Formula & Symmetry & System & Theory & Remark & Result & measured \\
\hline
ScB6N7 & Fmm2 & - & r²SCAN+rVV10 & - & computed smallest direct gap 2.853 eV & - \\
CdZnO2 & Cm & -4.5% biaxial strain in the (001) plane & DFT (r2SCAN) & - & volume 13.5 Å³/atom & - \\
K$_2$AgNiF$_6$ & Fm$\bar{3}$m & - & DFT (PBEsol) & - & density of states within about 0.2 eV of the Fermi level 0.192 states/eV per atom; spin polarisation near the Fermi level 72.48 %; largest spin moment on one atom 1.035 μB & - \\
VTiCN & R3m & +2.4% uniaxial strain along [0001], other dimensions held & DFT (r2SCAN) & - & mean distance to the nearest neighbour 2.100 Å; shortest distance from V to its first shell of neighbours 2.070 Å; longest distance from V to its first shell of neighbours 2.136 Å & - \\
ZnSnO2 & P4/nmm & - & hybrid DFT (HSE06) & - & computed smallest direct gap 2.111 eV & - \\
barium gallate & Cc & - & DFT (PBEsol) & - & mean distance from the Ba site to its 3 nearest neighbours 2.691 Å & - \\
K$_2$CuAs & Cmcm & -2.25% biaxial strain in the (001) plane, other dimensions held & DFT (PBE) & without LO-TO splitting & highest zone-center phonon 274 cm-1 & - \\
YInN$_2$ & Pmmn & - & DFT (r2SCAN) & doubtful: it includes the strain energy of another functional's geometry & energy relative to the Cmmm order -14.53 meV/atom & - \\
Ni6MgAlC2 & P4/mmm & - & DFT (PBE) & - & volume 10.9 Å³/atom & - \\
Hf6TaB7 & C2/m & - & PET-OMat-S (machine-learned potential) & - & lowest optical phonon at the zone centre (negative if imaginary) 84.87 cm⁻¹ & - \\
cubic HfO2 & Fm-3m & - & DFT (r2SCAN) & - & formation energy -3.85 eV/atom & HfO2 (monoclinic, P21/c): formation enthalpy -1113 kJ/mol (298 K) \\
Li13Sn5 & P-3m1 & at 6 GPa & r²SCAN+D3(BJ)-ATM & - & density of states within about 0.4 eV of the Fermi level 0.158 states/eV per atom & - \\
B1 potassium fluoride & - & - & DFT (PBE) & - & computed band gap 5.99 eV & band gap 10.9 eV (rocksalt, 80 K, direct, Γ15(3/2)-Γ1 interband threshold, optical absorption) \\
ZrGeSi$_2$O$_8$ & C2 & - & HSE06@PBE & - & computed smallest direct gap 6.544 eV & - \\
tetragonal SrHfO3 & I4/mcm & - & DFT (PBE) & - & lattice constant a 5.779 Å; lattice constant c 8.325 Å; density 7.504 g/cm³; mean distance to the nearest neighbour 2.194 Å; shortest distance from Sr to its first shell of neighbours 2.636 Å; longest distance from Sr to its first shell of neighbours 2.889 Å & SrHfO3 (perovskite): density 7.74 g/cm³ (from unit-cell volume) \\
tungstia & P4/nmm & - & PET-OMat-S (machine-learned potential) & doubtful & energy relative to the P21/c structure -0.56 meV/atom & - \\
Sn3S2Se & P-3m1 & - & MACE-MPA-0 (machine-learned potential) & without LO-TO splitting & highest zone-center phonon 228 cm-1 & - \\
wurtzite aluminum monophosphide & - & - & DFT (PBEsol) & - & formation energy -0.58 eV/atom & AlP (F-43m): formation enthalpy -39.8 kcal/mol (298 K) \\
Zr$_3$SSe$_5$ & P3m1 & - & HSE06@PBE & - & computed band gap 1.07 eV & - \\
NiPdGeSi & Pmn21 & - & SevenNet-0 (machine-learned potential) & doubtful: it relaxed to a cell whose proportions differ from the given one's by over 8% & volume 14.3 Å³/atom & - \\
Co$_5$Cu$_3$ & P$\bar{6}$m2 & -2.4% biaxial strain in the (0001) plane & SevenNet-l3i5 (machine-learned potential) & - & volume 10.9 Å³/atom & - \\
GaBP$_2$ & R3m & - & PBEsol+D3(BJ) & - & shear modulus (Hill average) 78.39 GPa; Young's modulus (Hill average) 191.8 GPa; elastic constant C11 211.1 GPa; elastic constant C12 53.65 GPa; elastic constant C13 56.86 GPa & - \\
Y$_2$NiSiS$_6$ & P4/mmm & - & DFT (LDA) & doubtful: it includes the strain energy of another functional's geometry & formation energy -1.03 eV/atom & - \\
Ge2SSe & Pmn21 & -1.5% biaxial strain in the (010) plane & PBE0@PBE & - & computed band gap 1.57 eV & unstrained Ge2SSe (alloy, Pnma): band gap 1.38 eV (polarised absorption and photoreflectance) \\